Ba3Bi4Cu2Mg2 (P-3m1) (under biaxial strain of -1% in the (0001) plane) was studied in vdW-DF2, where its cell volume per atom equals 35 A^3/atom.

Within hybrid DFT (HSE06), SnGeSeTe (R3m) is found to have a cell volume per atom of 28 A^3/atom.

Within AM05+U, Ir4MgSc (F-43m) is found to have a cell volume per atom of 16 A^3/atom.

Within GFN1-xTB (tight binding), SnTi8 (I4/mmm) is found to have a cell volume per atom of 18 A^3/atom.

ScZr5 (Cm) (under 0.5 GPa pressure) was studied in hybrid DFT (HSE06), where its cell volume per atom equals 23 A^3/atom.

Sc2AuAl4Ge2 (I4/mmm) was studied in DFT (r2SCAN), where its cell volume per atom equals 18 A^3/atom.

MoRu8 (I4/mmm) was studied in SevenNet-0 (machine-learned potential), where its cell volume per atom equals 14 A^3/atom.

PtS2Se4Zr2 (P3m1) was studied in r²SCAN+D3(BJ), where its cell volume per atom equals 23 A^3/atom.

CH7N7O4 (Pc) (under biaxial strain of +0.75% in the (001) plane) was studied in rVV10, where its cell volume per atom equals 9 A^3/atom. In experiments on unstrained CH7N7O4 (Pc), the volume is 9.59 Å³/atom (293 K, diffraction).

Within DFT (PBEsol), IrMgO6Zn2 (R3) (under 15 GPa pressure) is found to have a cell volume per atom of 10 A^3/atom.

Within PET-MAD-S 1.6 (machine-learned potential), AgIr2Rh3 (P3m1) is found to have a cell volume per atom of 15 A^3/atom.

AgAu2In2Ni (P3m1) was studied in WC, where its cell volume per atom equals 17 A^3/atom.

Within rVV10, C2N4O4Te3 (C2/c) (+2% uniaxial deformation along [100]) is found to have a cell volume per atom of 17 A^3/atom.

Within DFT (r2SCAN), Cr3Si-type AlNb3 (under 4.5 GPa pressure) is found to have a cell volume per atom of 17 A^3/atom.

Within DFT (PBEsol), O12ReU3 (Im-3m) is found to have a cell volume per atom of 17 A^3/atom.

Within MACE-MPA-0 (machine-learned potential), CoAg7 (I4/mmm) is found to have a cell volume per atom of 17 A^3/atom.